With r2SCAN+D3(BJ)+SOC, we obtain for neutral Mo_Ag in Mo5Ag2 [I4/mmm, No. 139] (calculated in a cell of 35 atoms) a density of states N(E) averaged over approximately EF ± 0.4 eV of 0.714 states/eV per atom.
With r2SCANh, we obtain for Co_Ti in Ruddlesden-Popper distrontium titanate (1 of 5 replaced) (remark: doubtful: the run may have ended in a false, metastable or unconverged electronic or spin state) a calculated largest gap near EF of 2.053 eV, a calculated occupied-unoccupied gap of 0.000 eV and a maximum local spin moment of 0.723 μB. Experiment gives undoped Sr2TiO4 (I4/mmm) a band gap of 3.5 eV (powder, UV-Vis against BaSO4).
Calculations on the (100) facet of IrSiTe [P2_1/c, No. 14] (11.5 Å slab) with TASK yield a calculated Eg^dir of 0.840 eV.
With r2SCAN meta-GGA, we obtain for S_N (site 1 of 3) in Ti4CrC2N3 [R3m, No. 160] (1 of 12 replaced) a substitution energy E_sub of 2.38 eV.
Calculations on MgPdGa [Pnma, No. 62] with DFT (PBEsol) yield an enthalpy of formation of -0.60 eV per atom.
With r2SCAN+D3(BJ)-ATM, we obtain for neutral V_P (site 3 of 4) in InAl3P4 [R3m, No. 160] (calculated in a cell of 32 atoms) (remark: doubtful: the moment doesn't fit the electron count, so bands are partly filled on this k-mesh) a total spin moment ms of the cell of 0.778 μB and a maximum local spin moment of 0.073 μB.
With r2SCAN meta-GGA, we obtain for neutral Ir_W (site 2 of 2) in WIrRh2 [Amm2, No. 38] (calculated in a cell of 32 atoms) an average outward relaxation of the first-neighbor shell around the defect of 0.007 Å and a largest displacement of a host atom of 0.025 Å.
Calculations on neutral Au_Ni in ScNi4Au [F-43m, No. 216] (24-atom cell, chemical potentials of the pure elements) with optB86b-vdW (remark: doubtful: it includes the strain energy of another functional's geometry) yield a formation energy of 0.37 eV.
With r2SCAN meta-GGA, we obtain for the (10-10) surface of CsVI3 [P63/mmc] (13.8 Å film) (remark: not the ground state) a specific surface energy of 0.09 J/m^2.
With DFT (PBEsol), we obtain for neutral V_Ti in a sheet of SnTiO3 (calculated in a cell of 30 atoms) (remark: doubtful) a work function Φ of 5.25 eV.
Calculations on Cr2Ni5Rh [I4/mmm, No. 139] with OFR2 yield a density of states N(E) averaged over approximately EF ± 0.4 eV of 1.221 states/eV per atom, a spin polarization near EF of 54.74 % and a maximum local spin moment of 2.281 μB.
With r2SCAN+SOC, we obtain for the (010) surface of Zr2AlSi2 [C2/c] (5.2 Å film) (remark: doubtful: the k-mesh, or the interpolation on it, may be too coarse) a work function Φ of 3.85 eV.
Calculations on Zn_In (site 2 of 2) in InGaSb2 [C222, No. 21] (1 of 9 replaced) with SOGGA (remark: doubtful: the cells may differ in a second way, such as a distortion that only some of them made, so their differences needn't come from the stated change) yield a density of states N(E) averaged over approximately EF ± 0.4 eV of 0.438 states/eV per atom.
With PBEsol+D3(BJ), we obtain for the (110) surface of BaSr3S4 [P4/mmm] (9.1 Å film) an ionization potential of 4.03 eV.
With HSE06 hybrid DFT, we obtain for Ca3CoMnO6 [R-3c, No. 167] a magnetization M of 0.55 μB/atom.
Calculations on Cd_Mg in Mg2TaPd9 [P4/mmm, No. 123] (1 of 8 replaced) with r2SCAN meta-GGA yield a substitution energy E_sub of 0.70 eV.